DFT results

Y5PdTe4 [R-3m, #166] by r²SCAN, for the best-conducting or the mean polarisation (remark: above a zero of ε1 at 2.05 eV that is too damped to count) -> lowest plasmon resonance energy (max-conductivity or avg. polarization) 15.48 eV
LiCaAs [Pnma, #62] by HSE06+D3 -> volume 19 Å^3/atom
RbCN [Pmmn, #59] by r²SCAN+rVV10 -> density 2.42 g cm⁻³, energy of cohesion 4.82 eV per atom; vs observed: RbCN (cubic, Fm-3m): density = 2.3 g/cm³ (298 K)
YMgPd [P-62m, #189] by r²SCAN -> computed E_gap 0.0 eV
LiScSiAs [P4/nmm, #129] by linear response in PBEsol -> electron-phonon coupling constant 0.68
NaBa2AgO4 [I4/mmm, #139] by r²SCAN+rVV10 -> volume 17 Å^3/atom
P2TeO7 [P21] by r²SCAN+rVV10 -> volume 13 Å^3/atom
double perovskite strontium yttrium tantalate by r²SCAN -> formation energy from the elements -3.5 eV per atom
InAlSiO4 [Pnma] by r²SCAN+rVV10 -> net spin moment 0.0 μ_B/atom
SrMgSi [Pnma] by r²SCAN -> largest principal effective mass of holes 0.55 m₀, energy separation between the highest and second-highest valence bands at the VBM k-point 0.19 eV, minimum energy separation to the next conduction band for states near the CBM 0.32 eV, minimum energy spacing between the highest and second-highest valence bands near the band edge 0.00 eV, average effective mass of the heavier carrier 0.41 m₀
TiSCl [Pmmn, #59], wavelength: 443, thickness: 10 by r²SCAN -> b* (yellowness/blueness) -5, CIELAB chroma C*ab 5, α_sol (flat surface) 63 %, luminous transmittance in daylight (10 nm film) 62 %, width of the hyperbolic energy window 1.41 eV, reflectance difference between polarizations at 443 nm 11 points
NbV2O6(PO4) [P4/n, #85] by DD-r²SCANH with spin-orbit coupling -> DD-r²SCANH direct–fundamental gap difference Eg,dir − Eg 0.00 eV
Ba2PtIrN2 [Pmmm, #47] by phonons alone in PBEsol, at 300 K, with spin-orbit coupling -> phonon-limited electrical resistivity at 300 K including spin-orbit coupling 5.94 μΩ cm, conduction-electron mean free path at 300 K with spin-orbit effects included 30.5 nm
CaRhIn4 [Pmma, #51] by r²SCAN -> α_sol (flat surface) 40 %, plasmonic FOM (−Re ε/Im ε) at 532 nm 0.45, optical reflectance for 532 nm light 65 %, luminous transmittance in daylight (10 nm film) 15 %, reflectance difference between polarizations at 532 nm 10 points
NaCaBO3 [P63/m, #176] by DD-r²SCANH -> DD-r²SCANH direct–fundamental gap difference Eg,dir − Eg 0.00 eV
CsPd2Bi2 [I4/mmm, #139] by r²SCAN -> density 7.98 g cm⁻³, energy of cohesion 3.03 eV per atom, density of states at the Fermi level 0.498 per eV per atom
ZnBeSi2O6 [R-3, #148] by r²SCAN -> electronic part of the relative permittivity (εel) 2.51
Sr2SnO4 [Cmce] by HSE -> computed Eg^dir 4.72 eV; vs observed: optical gap = 4.6 eV (roughly, at an unstated temperature, by optical absorption)
Ca4I3Cl5 [R3, #146] by r²SCAN, static, by perturbation theory -> static powder d_eff 1.88 pm/V, maximum co-polarised NLO coefficient d in the static limit 2.49 pm/V
LaSiBr [P-3m1] by LDA -> density 5.26 g cm⁻³, density of states at the Fermi level 0.29 per eV per atom
TlCuThTe2Se [Cmcm, #63] by r²SCAN+rVV10 -> net spin moment 0.0 μ_B/atom
LuHBr [P4/nmm, #129] by r²SCAN+rVV10 -> transparency bandwidth above the lowest plasmon energy 0.08 eV, width of the hyperbolic energy window 0.24 eV, CIELAB chroma C*ab 11, color coordinate L* 62, color coordinate a* -10, b* (yellowness/blueness) 6
BST 50/50 [Cm, #8] by r²SCAN -> density 5.55 g cm⁻³, ΔE vs. competing phases 2 meV/atom, energy of cohesion 6.45 eV per atom
CaBrCl [Pca21] by r²SCAN, at 0 K, by one route -> spontaneous polarization Ps 22.3 μC/cm²